First-principles data

Crystal  Space group  System  experiment  Theory  Remark  Cell volume per atom [Å³/atom]
V2WSi6  C222  -  -  DFT (r2SCAN)  -  12.8
SrO2  Cmcm  under uniaxial strain of +0.75% in the [001] direction  unstrained SrO2 (I4/mmm): volume = 13.76 Å³/atom (diffraction)  TM  doubtful: it relaxed to a cell whose proportions differ from the given one's by over 8%  17.2
Cd2Zn3S3Se2  Imm2  -  -  DFT (r2SCAN)  -  23.0
Al5C3N  P63mc  -  volume = 11.22 Å³/atom (diffraction)  DFT (r2SCAN)  -  11.3
ordered ZnSn0.5Si0.5N2  I-4  -  -  BLYP  -  12.7
ordered Si0.125Ge0.875  I-42m  -  -  hybrid DFT (HSE06)  -  22.6
AuSn2  Pnnm  -  AuSn2 (Pbca): volume = 23.88 Å³/atom (diffraction)  hybrid DFT (HSE06)  -  25.3
La4AuGa  P4/mmm  -  -  SG4  -  27.5
ordered In0.5Al0.5P0.75As0.25  R3m  +1.5% (0001) biaxial strain  -  DFT (r2SCAN)  -  24.2
ordered IrSn0.5Ge0.5Se4  P-1  -  -  HSE06+D3(BJ)  -  21.0
RhPd5  P4/mmm  -1% (100) biaxial strain  -  rev-vdW-DF2  -  14.6
MgSnBr6  R-3  -  -  SevenNet-0 (machine-learned potential)  -  30.8
CoZnSb  F-43m  -  -  MACE-MPA-0 (machine-learned potential)  -  17.1
arsenopyrite-type FeAsTe  -  under uniaxial strain of -2% in the [010] direction  -  hybrid DFT (HSE06)  -  17.4
CdSnPAs  I212121  -  -  N12  -  26.3
Cu2ZnSiS4  Pc  +2.4% biaxial strain in the (100) plane  unstrained Cu2ZnSiS4 (Pmn21): volume = 18.26 Å³/atom (296 K, diffraction)  DFT (r2SCAN)  -  18.4
ordered AuIn0.5Ga0.5Se0.5Te1.5  P1  P = 6 GPa  -  hybrid DFT (HSE06)  -  26.1
NbW3  P4/mmm  -  -  DFT (LDA)  -  15.7
ordered In0.25Al0.75Te0.25Se0.75  Cm  -  -  r²SCAN+D3(BJ)  -  27.7
MoNi5  Cmmm  -  -  EAM (force field)  -  11.5
Cd3ZnO4  P-43m  -  -  rev-vdW-DF2  -  15.5
IBrCl2  P-1  P = 4 GPa  -  r²SCAN+D4  -  26.4
MgAgSn2  P4/mmm  -  -  PET-OMAD-S (machine-learned potential)  -  21.8
Y2GaSi2  Immm  -  -  DFT (r2SCAN)  -  20.5
RuRhPtAl3  Amm2  -1.5% biaxial strain in the (001) plane  -  DFT (r2SCAN)  -  13.2
RuCo2NiSi8  P4/mmm  +2% biaxial strain in the (001) plane  -  PET-OMat-S (machine-learned potential)  -  13.8
HfNb2VN4  P3m1  -  -  DFT-PBEsol  -  10.2
AgSbSn  I4mm  -  -  BEEF-vdW  -  25.2
HfGe  Cmcm  -  -  DFT-PBEsol  -  17.8
CH4  I-43m  -  -  DFT (LDA)  -  7.7
TeSe2  C2  -  -  HSE06+D3  -  30.5
Zn3In2O6  R3m  +3% (0001) biaxial strain  -  DFT-PBEsol  -  13.1